DFT results

When TlRbCs₂Cl₄ [I4/mmm] is calculated with r2SCAN+D3(BJ)-ATM, the reciprocal of the direction-averaged inverse hole effective mass is 0.842 m_0 and the maximum phonon frequency at Γ (simulation cell) is 143.2 cm-1.
We ran HSE06+BSE on SnSi₃O₈ [Pmmm] (on the lattice of GeSi3O8) and found that its index of refraction n at a wavelength of 589 nm accounting for electron-hole attraction is 1.845.
When VMoN [P3m1] is calculated with PBEsol, the intrinsic resistivity at 300 K is 19.0 μΩ cm.
When Te2O3F2 [P-1] (+2% biaxial strain in the (001) plane, other dimensions held) is calculated with RS-DDH, the calculated min. direct gap is 5.673 eV.
We ran r2SCAN on CaKSb [P4/nmm] and found that its average volume per atom is 39.2 Å³/atom.
We ran r2SCAN+D3(BJ)-ATM on Hf₃Sr₂O₈ [C2/m] (remark: doubtful: it includes the strain energy of another functional's geometry) and found that its E_form is -3.65 eV/atom.
When ZrHgCu₂Se₂Te₂ [Fmm2] is calculated with r2SCAN, the maximum first-shell bond length around selenium is 2.747 angstrom.
When TlSiP [R3m] is calculated with PBEsol, the lowest ω_opt(Γ) (< 0 if imaginary) is 29.57 cm-1.
When Zn₂PdTa₃ [P4/mmm] is calculated with PBEsol, the average volume per atom is 15.8 Å³/atom.
When AlPtZr [P6̄2m] is calculated with WC (remark: doubtful: it relaxed to a cell whose proportions differ from the given one's by over 8%), the average volume per atom is 17.6 Å³/atom.
When In₂Ba₃O₅Se [P4/mmm] is calculated with LDA, the lowest ω_opt(Γ) (< 0 if imaginary) is 42.03 cm-1.
When Al₂AsSb [P3m1] (-3.6% biaxial strain in the (10-10) plane) is calculated with HSE06, the calculated electronic band gap is 0.58 eV.
When Ca₂N₂F [C2/c] (-1% biaxial strain in the (001) plane) is calculated with PBEsol, the average volume per atom is 14.3 Å³/atom.
When Cs3CuF6 [P-1] (at 6 GPa) is calculated with r2SCAN+D3(BJ)-ATM, the net magnetization is 0.20 μ_B/atom.
We ran HSE03+SOC on ZnPd₃CuHf [R3m] and found that its calculated electronic band gap is 0.00 eV.
We ran TM on Sr4GeSeI2 [P2/m] and found that its E_form is -1.51 eV/atom.
We ran r2SCAN on TiAl2 [P21/m] (on the lattice of NiAl2) and found that its electronic density of states near the Fermi level (within about 0.2 eV) is 0.727 states/eV per atom, its intraband plasma frequency ω_p (isotropic average) is 4.468 eV and its mean ρ_0 × λ over crystal directions is 10.07 10⁻¹⁶ Ω m².
When AgCaI₂Br [C2] is calculated with HSE06, the calculated electronic band gap is 3.36 eV.
We ran PET-OMat-S (machine-learned potential) on BeO [P42/mnm] and found that its average volume per atom is 7.3 Å³/atom. In experiments on it, the volume is 6.97 Å³/atom (diffraction).
When SnZnCa [P6₃mc] (at 0.5 GPa) is calculated with PBEsol, the average volume per atom is 22.6 Å³/atom. Experiment gives SnZnCa (P63mc) at ambient pressure a volume of 23.86 Å³/atom (diffraction).
When InGeS₃ [C2/m] is calculated with rVV10, the calculated min. direct gap is 0.698 eV.
We ran PET-MAD-S 1.6 (machine-learned potential) on AlRh₂Mo [P4/mmm] (remark: without LO-TO splitting) and found that its top zone-centre optical mode is 343 cm-1.
When Zr₂HfSc₃P₆ [C2/m] is calculated with PBEsol, the electronic density of states near the Fermi level (within about 0.4 eV) is 0.353 states/eV per atom, the modulus of rigidity (Hill average) is 76.83 GPa, the modulus of elasticity (Hill average) is 191.3 GPa, the maximum phonon frequency at Γ (simulation cell) is 356.6 cm-1, the alloy formation enthalpy from the R3̄m parent compounds ScHfP₂ and ScZrP₂ is -0.25 meV per atom and the ν_H is 0.245.
We ran HSE06 on VRh3 [Pm-3m] (+1.5% uniaxial strain along [111]) and found that its electronic density of states near the Fermi level (within about 0.2 eV) is 0.391 states/eV per atom, its Fermi-surface average of v_F is 6.423 10⁵ m/s, its E(ε) − E(0) is 4.802 meV per atom and its tension-positive uniaxial stress is 7.682 GPa.
When Hf₃BC₃ [P4/mmm] is calculated with HSE06, the electronic density of states near the Fermi level (within about 0.2 eV) is 0.144 states/eV per atom.
We ran rVV10 on AuTeH [P-1] and found that its average volume per atom is 25.0 Å³/atom.
We ran r2SCAN+SOC on CsTlCuAgBr3Cl [P1] and found that its E_form is -1.04 eV/atom.
We ran r2SCAN on GaIn₃P₂As₂ [Cm] and found that its average volume per atom is 25.6 Å³/atom.
We ran r2SCAN on Al₂ZnCu₅ [Cmmm] (on the lattice of Ni5ZnAl2) and found that its mean nearest-neighbour distance is 2.462 angstrom and its mean distance d_avg of the 12 nearest atoms from the Cu site is 2.520 angstrom.
When PrFeSi [P4/nmm] is calculated with SevenNet-0 (machine-learned potential), the average volume per atom is 19.7 Å³/atom.
We ran r2SCAN on Bi₂Ba₅OSe [P4/mmm] and found that its E_form is -1.81 eV/atom.
When Mg₂SiO₄ (dimagnesium silicate) [P3̄m1] (+1.2% uniaxial strain along [1-100]) is calculated with HSE06+BSE, the index of refraction n at a wavelength of 589 nm accounting for electron-hole attraction is 1.752. Measurements on unstrained Mg2SiO4 (olivine) find a refractive index of 1.651 (at 589 nm, mean index).